Q: What does PBE+D3(BJ) give for MoTaS4 [P-3m1] ((10-10)-plane biaxial strain: +0.8%)?
A: The calculated bandgap is 0.00 eV.

Q: What does PBEsol give for ordered Ge1.5Si1.5N4 [C2] (uniaxially strained by +2.4% along [001]) (remark: without LO-TO splitting)?
A: The top zone-centre optical mode is 900 1/cm.

Task: estimate the PET-OMAD-S (machine-learned potential) result for Sn2Ni3Cu2 [Cm] ((100)-plane biaxial strain: -1.2%).
Answer: volume per atom 14.6 A^3/atom

Measurements on IrLi (P-6m2) find a volume of 13.36 Å³/atom (diffraction).
Q: What does PBEsol give for IrLi [P-6m2]?
A: The volume per atom is 13.2 A^3/atom.

Experiment gives GeSe (Pnma) a formation enthalpy of -50.3 kJ/mol (298.15 K).
Task: estimate the SCAN result for germanium(II) selenide [Ibam] (remark: doubtful: it includes the strain energy of another functional's geometry).
Answer: formation energy from the elements -0.08 eV/atom

Measurements on GeO2 (rutile, P42/mnm) find a band gap of 4.6 eV (single crystal, spectroscopic ellipsometry).
Task: estimate the PBE0 result for germanium(IV) oxide [P43212].
Answer: calculated minimum direct energy gap 5.883 eV

Q: What does PBEsol give for SnSiO4 [P21]?
A: The volume per atom is 17.5 A^3/atom.

Experimentally, unstrained CrVO4 (Cmcm) has an ordered moment of 2.1 μB (for Cr, 4.2 K).
Task: estimate the PBE result for orthorhombic chromium(III) vanadate (uniaxially strained by -1.5% along [001]).
Answer: largest local magnetic moment (spin contribution) 2.297 μB, E(ε) − E(0) 1.279 meV atom⁻¹ and uniaxial stress (tension positive) -2.172 GPa

Q: What does WC give for Co3BeO4 [I-42m] (remark: not the ground state)?
A: The volume per atom is 9.7 A^3/atom.

When unstrained TiO2 (anatase, I41/amd) is measured, the band gap is 3.2 eV (bulk).
Q: What does GW (G0W0 from PBEsol) give for anatase titanium(IV) oxide [I41/amd] (uniaxially strained by -2.25% along [001])?
A: The calculated bandgap is 3.51 eV.

Task: estimate the PBEsol result for InGaAlSb3 [Imm2] (+2% biaxial strain in the (100) plane).
Answer: a-axis length 4.383 angstrom, unit-cell parameter b 4.530 angstrom, cell parameter along the c axis 19.07 angstrom, density ρ 5.059 g/cm3, ⟨d_NN⟩ 2.710 angstrom and shortest Al nearest-neighbour distance 2.692 angstrom

Q: What does r2SCAN give for Mo5Ta3 [Pmmm] ((010)-plane biaxial strain: +1.5%)?
A: The distance from Ta to its farthest first-shell neighbor is 3.256 angstrom and the strain perpendicular to the (010) plane is -1.429 %.